r2SCAN+U run on Li3Cr3TiO8 in R-3m finished: volume per atom = 9.5 Å3/atom
r2SCAN run on Zr₂IrZn in Fm3̄m finished: volume per atom = 18.1 Å3/atom
r2SCAN run on Li₂Sc₂B₂TeO₁₀ in P2₁/c finished: volume per atom = 10.3 Å3/atom
r2SCAN+D4 run on Pt₃Se₄ in R3̄m finished: volume per atom = 20.1 Å3/atom
r2SCAN run on BiPd₃O₆ in Cmmm finished: volume per atom = 12.4 Å3/atom
r2SCAN run on Ba₂MnO₄ in I4/mmm finished: volume per atom = 14.6 Å3/atom
r2SCAN run on ordered Mg₀.₇₅Zn₀.₂₅Se in Pmn2₁ finished: volume per atom = 25.4 Å3/atom
r2SCAN+rVV10 run on CdInAsS in Pca2₁ finished: volume per atom = 26.6 Å3/atom
r2SCANh run on Cu16Cd7SnSi8Se24S8 in Cm finished: volume per atom = 21.6 Å3/atom
r2SCAN run on AuO in C2/m finished: volume per atom = 15.9 Å3/atom
r2SCAN+rVV10 run on CsIn2Br3 in Pmc21 finished: volume per atom = 36.1 Å3/atom
r2SCAN run on Rb₂CN₂ in C2/m finished: volume per atom = 20.7 Å3/atom
r2SCAN run on ErTaC₂ in R3̄m finished: volume per atom = 12.8 Å3/atom
HSE06 run on ordered Mg₀.₅Cd₀.₅Se₀.₅S₀.₅ in P3m1 finished: volume per atom = 25.9 Å3/atom
r2SCAN run on Ag16Cu8NiO4(PO4)7 in P1 finished: volume per atom = 12.7 Å3/atom
r2SCAN run on BaZn(CO3)2 in R-3 finished: volume per atom = 12.4 Å3/atom
r2SCAN+rVV10 run on SrIn₂P₂ in P6₃/mmc finished: volume per atom = 26.1 Å3/atom; vs observed: volume = 25.86 Å³/atom (90 K, diffraction)
r2SCAN run on Hf₃As in C2/c finished: volume per atom = 19.9 Å3/atom; vs observed: volume = 19.83 Å³/atom (diffraction)
r2SCAN+rVV10 run on Ba₃CuAu₂ in Pnma finished: volume per atom = 32.5 Å3/atom
r2SCAN run on LiNi₅Si₃ in P6₃/mcm finished: volume per atom = 10.8 Å3/atom
r2SCAN run on Ca7PbHf12O32 in Cm finished: volume per atom = 14.2 Å3/atom
r2SCAN run on Cu₆AuGe in P6̄m2 finished: volume per atom = 12.7 Å3/atom
HSE06 run on Mg2SiO4 in R-3 finished: volume per atom = 12.5 Å3/atom; vs observed: Mg2SiO4 (Pnma): volume = 10.37 Å³/atom (295 K, diffraction)
r2SCAN+rVV10 run on Na₅BaI₇ in Cmcm finished: volume per atom = 35.4 Å3/atom
r2SCAN+rVV10 run on AuAlS₂ in P6₃/mmc finished: volume per atom = 19.1 Å3/atom
r2SCAN run on Sc₂Rh₅CuB₂ in P4/mbm finished: volume per atom = 12.9 Å3/atom
r2SCAN run on Ti₈BC₇ in P4₃32, nonmagnetic calculation finished: volume per atom = 10.3 Å3/atom
r2SCAN run on hexagonal WC in P-6m2 finished: volume per atom = 10.4 Å3/atom; vs observed: volume = 10.38 Å³/atom (diffraction)
r2SCAN run on CeIn₂Bi in P4/mmm finished: volume per atom = 27.8 Å3/atom
r2SCAN run on Ba2InO3I in P4/nmm finished: volume per atom = 22.5 Å3/atom
r2SCAN+rVV10 run on Ga₂BiTe in I4₁/amd finished: volume per atom = 25.2 Å3/atom
r2SCAN run on MnIr₂ in Cm finished: volume per atom = 14.0 Å3/atom